Experiment gives LiH2N (I-4) a = 5.032, c = 10.256 Å (α, tetragonal).
Task: estimate the DFT (PBEsol) result for alpha-LiH2N (I-4).
Answer: lattice constant a 4.904 Å and lattice constant c 10.24 Å

Experiment gives Ag2BiO3 (Pc) a = 5.955, b = 6.31 Å (diffraction, on the paper's own axes).
Task: estimate the DFT (PBEsol) result for Ag2BiO3 (Pc).
Answer: lattice constant a 6.041 Å, lattice constant b 6.246 Å and lattice constant c 11.29 Å

Q: What does DFT (PBEsol) give for TiTaSi₄ (F222, orthorhombic)?
A: The lattice constant a is 4.778 Å, the lattice constant b is 8.248 Å, the lattice constant c is 8.591 Å, the density is 6.693 g/cm³, the mean distance to the nearest neighbour is 2.536 Å and the shortest distance between two atoms is 2.519 Å.

Q: What does PBE+D3(BJ) give for MoTaS₂Se₂ (P3m1, trigonal)?
A: The lattice constant a is 3.289 Å and the lattice constant c is 12.31 Å.

Task: estimate the DFT (PBE) result for Sb substituting for As in lautite (CuAsS) (Pnma) (1 in 8).
Answer: lattice constant a 11.51 Å, lattice constant b 3.857 Å, lattice constant c 5.501 Å, mean distance from the doped site to its 4 nearest neighbours 2.613 Å and change in volume per atom 1.910 %

Q: What does DFT (PBE) give for the Ti_Nb defect in NiNbSi (F-43m, cubic) (1 in every 8 substituted)?
A: The lattice constant a is 5.657 Å, the mean distance from the doped site to its 4 nearest neighbours is 2.362 Å and the change in volume per atom is -0.680 %.

In the lab, Si3N4 (P63/m) shows a = 7.608, c = 2.911 Å (β (hP14)) and a density of 3.2 g/cm³ (ceramic, hot-pressed, >95% Si3N4).
Q: What does DFT (PBE) give for beta-Si3N4 (P63/m)?
A: The lattice constant a is 7.662 Å, the lattice constant c is 2.925 Å, the density is 3.133 g/cm³, the mean distance to the nearest neighbour is 1.744 Å and the shortest distance between two atoms is 1.742 Å.

Q: What does DFT (PBEsol) give for Ga substituting for Si (6-fold site) in HfTiCSi (Pm) (1 in 8)?
A: The lattice constant a is 4.803 Å, the lattice constant b is 3.183 Å, the lattice constant c is 7.388 Å, the mean distance from the doped site to its 6 nearest neighbours is 2.604 Å and the change in volume per atom is 0.408 %.

Task: estimate the r2SCAN meta-GGA result for the Pb_Bi defect in a sheet of BiSbS₃ (1 in every 4 substituted).
Answer: lattice constant a 3.937 Å, lattice constant b 7.054 Å, height between the outermost atoms 6.590 Å, mean distance from the doped site to its 6 nearest neighbours 2.955 Å and change in area per atom -1.953 %

Task: estimate the r2SCAN meta-GGA result for In2PAs (R-3m).
Answer: lattice constant a 3.934 Å and lattice constant c 19.58 Å

Q: What does DFT (PBE) give for SnTiO₄ (I-4m2, tetragonal)?
A: The lattice constant a is 3.885 Å and the lattice constant c is 10.39 Å.

Q: What does DFT (PBEsol) give for ordered Mg₀.₆Zn₀.₄O (C2/m, monoclinic)?
A: The lattice constant a is 9.942 Å, the lattice constant b is 2.998 Å and the lattice constant c is 7.329 Å.

When RuSi (P213) is measured, a = 4.7 Å (cubic, T^4) and the density is 8.25 g/cm³ (FeSi type).
Task: estimate the DFT (PBEsol) result for B20 ruthenium monosilicide.
Answer: lattice constant a 4.690 Å, density 8.316 g/cm³, mean distance to the nearest neighbour 2.380 Å and shortest distance between two atoms 2.380 Å

Task: estimate the DFT (PBEsol) result for Ga₈PAs₆Sb (Pmm2, orthorhombic).
Answer: lattice constant a 8.057 Å, lattice constant b 8.060 Å and lattice constant c 5.670 Å

Task: estimate the DFT (PBE) result for TiZr₂HfO₈ (P-42m, tetragonal).
Answer: lattice constant a 5.101 Å and lattice constant c 5.088 Å

Task: estimate the PBE+D3(BJ) result for VScAs₂Cl₂ (Pm, monoclinic).
Answer: lattice constant a 6.020 Å, lattice constant b 3.449 Å, lattice constant c 6.131 Å, density 4.130 g/cm³, mean distance to the nearest neighbour 2.426 Å and β of the conventional cell 90.77 °

Q: What does r2SCAN meta-GGA give for K substituting for La (site 1 of 2) in LaY (P3m1) (12.5% K)?
A: The lattice constant a is 3.713 Å, the lattice constant c is 12.03 Å, the mean distance from the doped site to its 12 nearest neighbours is 3.770 Å and the change in volume per atom is 2.083 %.

Q: What does DFT (PBE) give for Ta substituting for Os in pyrite-type OsS2 (Pa-3) (12.5% Ta)?
A: The lattice constant a is 5.715 Å, the mean distance from the doped site to its 6 nearest neighbours is 2.452 Å and the change in volume per atom is 2.926 %.

Q: What does DFT (PBE) give for vanadium substituting for W in ordered Mo₀.₅W₀.₅O₃ (P4/mmm, tetragonal) (1 in every 4 substituted)?
A: The lattice constant a is 5.379 Å, the lattice constant c is 3.808 Å, the mean distance from the doped site to its 6 nearest neighbours is 1.883 Å and the change in volume per atom is -1.027 %.

Task: estimate the PBE+D3(BJ) result for WMoS4 (P-6m2).
Answer: lattice constant a 3.151 Å and lattice constant c 12.11 Å

Q: What does DFT (PBEsol) give for the Ga_Si defect (5-fold site) in RhLaSi₃ (I4mm, tetragonal) (1 in every 15 substituted)?
A: The lattice constant a is 4.242 Å, the lattice constant c is 9.846 Å, the mean distance from the doped site to its 5 nearest neighbours is 2.625 Å and the change in volume per atom is 0.684 %.

Experiment gives LaAsO3 (P21/m) a = 4.429, b = 5.314, c = 6.228 Å (single crystal, on the paper's own axes).
Q: What does DFT (PBE) give for LaAsO₃ (P2₁/m, monoclinic)?
A: The lattice constant a is 4.462 Å, the lattice constant b is 5.405 Å, the lattice constant c is 6.293 Å, the density is 5.958 g/cm³, the mean distance to the nearest neighbour is 1.956 Å and the β of the conventional cell is 105.9 °.

Task: estimate the DFT (PBEsol) result for the O_N defect (site 4 of 4) in Nb₅TaN₆ (Pmm2, orthorhombic) (1 in every 12 substituted).
Answer: lattice constant a 2.930 Å, lattice constant b 8.578 Å, lattice constant c 5.071 Å, mean distance from the doped site to its 6 nearest neighbours 2.233 Å and change in volume per atom 0.127 %

In the lab, MoSi2 (I4/mmm) shows a = 3.202 Å and a density of 6.24 g/cm³ (C11, tetragonal, X-ray).
Task: estimate the DFT (PBE) result for α-MoSi2 (I4/mmm).
Answer: lattice constant a 3.215 Å, lattice constant c 7.870 Å, density 6.209 g/cm³, mean distance to the nearest neighbour 2.603 Å and shortest distance between two atoms 2.596 Å